Simulation summary

We ran optB86b-vdW on chalcopyrite ZnSnP2 (space group I-42d) (remark: without LO-TO splitting) and found that its highest Γ-point phonon frequency is 345 cm⁻¹.

We ran LAK on kyawthuite (BiSbO$_{4}$) and found that its calculated minimum direct band gap is 3.36 eV.

We ran G0W0 from HSE06 with spin-orbit coupling on MnPS$_{3}$ (space group C2/m) (using the r2SCAN-rVV10 relaxed structure) and found that its calculated band gap E$_{g}$ is 3.69 eV. Experimentally, it has a band gap of 3.0 eV.

When Cs$_{2}$CdGe$_{3}$Se$_{8}$ (space group P2$_{1}$2$_{1}$2$_{1}$) is calculated with DFT (PBE), the formation enthalpy is -0.65 eV/atom.